Cu₈Fe₂O₅(PO₄)₄ (C2) by r2SCAN+U => volume 11.9 Å³ per atom
27R-silicon carbide (R3m), (011̄2) surface plane by DFT-r2SCAN (remark: may be polar) => surface energy 3.28 J/m² [experimental value: SiC (phase not stated): mean surface energy 2.8 J/m² (ceramic)]
GeTe2 (P21/c) by rev-vdW-DF2 => net magnetic moment 0.00 μB per atom
TiMoC2 (R-3m) by DFT-r2SCAN => shear modulus 219 GPa, Young's modulus 531 GPa
Hf₂C (Fd3̄m) by DFT-r2SCAN => formation energy -0.77 eV per atom
ZnInGaO4 (R3m) by HSEsol => calculated band gap 3.06 eV [experimental value: ZnInGaO4 (R-3m): band gap 3.5 eV (single crystal)]
BiGa₂S₄ (P4/nnc) by r2SCANh, of the electrons alone, at long wavelengths => birefringence 0.035, refractive index 2.476
Zn3BeTe4 (I-42m) by G0W0 from r2SCAN (with r2SCAN's spin-orbit coupling added) => calculated least direct gap by G0W0 with spin-orbit coupling 2.83 eV, calculated excess of the least direct gap over the band gap by G0W0 with spin-orbit coupling 0.00 eV
CaTi₂N₃ (Immm) by anisotropic Eliashberg theory in r2SCAN => superconducting temperature by anisotropic Eliashberg theory in r2SCAN, with any correction for spin-orbit coupling 1.9 K
NaBa₂O (Cmme), (0 0 1) surface plane by r2SCAN+rVV10 => surface energy 0.28 J/m²
LaTh₄N₅ (I4/m) by DFT-r2SCAN => width of the clear window above the lowest plasmon 0.00 eV, width of the hyperbolic range of photon energy 0.00 eV, chroma C* 52, lightness L* 64, redness a* 21, yellowness b* 48
PbCu2CdTe3S (Cm) by r2SCAN+rVV10 => free path beyond which half of the heat is carried at 300 K by the Boltzmann equation in r2SCAN 58.3 nm, share of the heat-carrying phonons' scattering that is by four-phonon collisions at 300 K by the Boltzmann equation in r2SCAN 16.5 %
BiCuSe (Pmn2₁) by DFT-r2SCAN => density 8.66 g/cm³, energy above competing phases 116 meV/atom, cohesive energy 3.02 eV/atom, states at Fermi level 0.28 per eV per atom
W₃Se₅S (C2/m) by r2SCAN+rVV10 => net magnetic moment 0.00 μB per atom
Ca₂AgSi₃ (Fmmm) by phonons alone in r2SCAN, at 300 K => mean free path of electrons at 300 K in r2SCAN, with any correction for spin-orbit coupling 14.8 nm, phonon-limited resistivity at 300 K 46.50 μΩ cm
WO3 (P21/c), temperature: 300 by DFT-HSE06 => lattice thermal conductivity along c at 300 K by the Boltzmann equation in HSE06 5.16 W/(m K)
La₂Pd₆H (Fm3̄m), (2 1 1) surface plane by DFT-r2SCAN => surface energy 1.22 J/m²
SrMg₂O₃ (Cmc2₁) by r2SCAN0 => calculated band gap 6.10 eV
silver thioarsenite (C2/c) by DFT-HSE06 => calculated least direct gap 2.76 eV, calculated band gap with spin-orbit coupling 2.70 eV, density 5.21 g/cm³, energy above competing phases -17 meV/atom [experimental value: density 5.5 g/cm³ (xanthoconite); Ag3AsS3 (R3c): smallest direct gap 2.17 eV (optical absorption), band gap 2.0 eV (approximate)]
MoPd₈ (I4/mmm) by DFT-r2SCAN => volume 14.9 Å³ per atom
DyAlCO (P6₃mc), gap: own, wavelength: 589, thickness: 500 by r2SCAN with independent particles and r2SCAN+rVV10's gap => spread of the onset of absorption between polarisations 0.26 eV, absorption coefficient at 589 nm 0.00 per μm, limiting solar efficiency of a film 500 nm thick 7.7 %, electronic permittivity by independent particles 7.03
chalcopyrite zinc tin phosphide (I4̄2d) by HSE06 with spin-orbit coupling where it matters, at 300 K => density-of-states mass of the electrons in HSE06 0.11 mₑ
Sr₃Ga₃N₅ (P1̄) by DFT-r2SCAN => lattice thermal conductivity along a at 300 K by the Boltzmann equation in r2SCAN 3.83 W/(m K), lattice thermal conductivity along b at 300 K by the Boltzmann equation in r2SCAN 3.43 W/(m K), lattice thermal conductivity along c at 300 K by the Boltzmann equation in r2SCAN 4.02 W/(m K), free path beyond which half of the heat is carried at 300 K by the Boltzmann equation in r2SCAN 72.3 nm, mean lattice thermal conductivity with one isotope of each element at 300 K by the Boltzmann equation in r2SCAN 3.68 W/(m K), share of the heat-carrying phonons' scattering that is by four-phonon collisions at 300 K by the Boltzmann equation in r2SCAN 7.6 %
orthorhombic lanthanum borate by DFT-r2SCAN => volume 12.4 Å³ per atom [experimental value: volume 12.52 Å³/atom (diffraction)]